First-principles data

- UAu2 (10-10) [P6/mmm, No. 191], 12.4 Å thick film: rVV10 (remark: not the ground state) vacuum work function 4.92 eV
- MnFe4Ni2Ga [Amm2, No. 38]: DFT (PBEsol) (remark: doubtful) formation energy -0.08 eV per atom
- Mg4Rh3Cu [I4/mmm], (100) surface, 10.9 Å film: DFT (PBEsol) near-Fermi-level density of states (DOS, window half-width ≈ 0.2 eV) 0.391 states/eV per atom
- SrAuP (001) [P2_13, No. 198], 9.8 Å thick film: DFT (PBEsol) electron affinity (EA) 3.59 eV
- Ru2PtAg (11-20) [R3m, No. 160], 5.4 Å thick film: BEEF-vdW (remark: doubtful: it includes the strain energy of another functional's geometry) surface energy per unit area 2.03 J m⁻²
- ordered In0.8Ga0.2As0.2Sb0.8 (010) [Imm2, No. 44], 9.0 Å thick film: HISS ionization potential 5.09 eV
- HfCu2In (110) [Fm-3m, No. 225], 4.5 Å thick film: DFT (LDA) vacuum work function 4.45 eV
- Ag2CuAl2 (010) [Imm2, No. 44], 5.6 Å thick film: r2SCAN+SOC (remark: doubtful: it includes the strain energy of another functional's geometry) surface energy per unit area 1.28 J m⁻²
- AgInSe2 (silver indium selenide) [Pna2_1, No. 33]: DFT (r2SCAN) volume 28.1 Å3/atom [experiment: AgInSe2 (I-42d): volume = 27.00 Å³/atom (diffraction)]
- Ga4Al3N5P2 [Cm, No. 8]: DFT (LDA) calculated ε(lowest unoccupied) − ε(highest occupied) 0.000 eV
- YRuSn3 (100) [I4mm, No. 107], 4.7 Å thick film: DFT (r2SCAN) (remark: doubtful: the cells may differ in a second way, such as a distortion that only some of them made, so their differences needn't come from the stated change) film thickness measured between the outermost atomic centers 4.018 Å, minimum interatomic distance 2.593 Å
- Lu2MoO6 (101) [I-42m, No. 121], 11.6 Å thick film: HISS electron affinity (EA) 2.75 eV
- Co2ZrTi2Ge4 [C2/m, No. 12]: DFT (r2SCAN) volume 15.1 Å3/atom
- Zr2NbCN2 [I4/mmm, No. 139]: DFT (LDA) (remark: doubtful: it includes the strain energy of another functional's geometry) formation energy -1.80 eV per atom
- chalcopyrite magnesium silicon arsenide, antimony replacing silicon, 1 out of 16: rMS-RPBEl (remark: doubtful: it includes the strain energy of another functional's geometry) substitution energy 1.51 eV
- Heusler MnCo2Ge, tin replacing manganese, 1 out of 8: DFT (PBEsol) a 5.699 Å, mean dopant–neighbour distance over the 8 closest atoms 2.506 Å, atomic volume change ΔΩ/Ω0 2.474 %
- pyrite-type GeN2 (110), 6.6 Å thick film: DFT (LDA) vacuum work function 5.22 eV
- IrSnSe [P2_1/c, No. 14], antimony replacing tin, 1 out of 12: DFT (r2SCAN) a 6.436 Å, cell length b 6.368 Å, lattice constant c 6.473 Å, mean dopant–neighbour distance over the 4 closest atoms 2.659 Å, atomic volume change ΔΩ/Ω0 0.166 %
- Pd2Au8Al [C2/m, No. 12]: DFT (PBEsol) softest optical mode frequency at q = 0 (negative if unstable) 51.68 cm^-1
- TaSi2 (tantalum disilicide) [P3_212, No. 153], silver replacing tantalum, 1 out of 9: DFT (PBEsol) substitution energy 3.74 eV
- Hf2TiPd2Ni2Sb4 [P1, No. 1], silver replacing nickel (site 1 of 2), 1 out of 6: DFT (PBEsol) substitution energy 1.47 eV
- ZrCu2Sn [P63/mmc], (10-10) surface, 11.1 Å film: DFT (r2SCAN) vacuum work function 3.51 eV
- HfNb11 (010) [Cmmm, No. 65], 20.9 Å thick film: DFT (r2SCAN) surface energy per unit area 2.23 J m⁻²
- Sc6NiZn5 [Cmmm, No. 65]: r2SCAN+rVV10 volume 17.8 Å3/atom